First-principles data

matlockite-type BaFCl (P4/nmm), +2.4% shear strain between [001] and [110]; vdW-DF-cx (remark: without LO-TO splitting); top zone-centre optical mode 296 cm^-1
Lu2NBi (P4/nmm); GGA-PBEsol (remark: without LO-TO splitting); top zone-centre optical mode 522 cm^-1
Hf2ZrVN4 (P-6m2); GGA-PBEsol (remark: without LO-TO splitting); top zone-centre optical mode 650 cm^-1
Al5Ga2As5P2 (R3m, #160); r²SCAN (remark: without LO-TO splitting); top zone-centre optical mode 448 cm^-1
Rb4KH5 (R-3m), -1% biaxial strain in the (0001) plane; r²SCAN (remark: without LO-TO splitting); top zone-centre optical mode 768 cm^-1
Cu3Pt2 (R-3m, #166), -1.2% biaxial strain in the (0001) plane; GGA-PBEsol (remark: without LO-TO splitting); top zone-centre optical mode 255 cm^-1
TiMg2O4 (P-3m1, #164); MACE-MPA-0 (machine-learned potential) (remark: without LO-TO splitting); top zone-centre optical mode 738 cm^-1; vs experiment: TiMg2O4 (alloy, Fd-3m): highest zone-centre phonon = 728 cm⁻¹ (Raman spectroscopy)
Sn2HgPb3Te6 (Amm2, #38); PET-OMAD-S (machine-learned potential) (remark: without LO-TO splitting); top zone-centre optical mode 110 cm^-1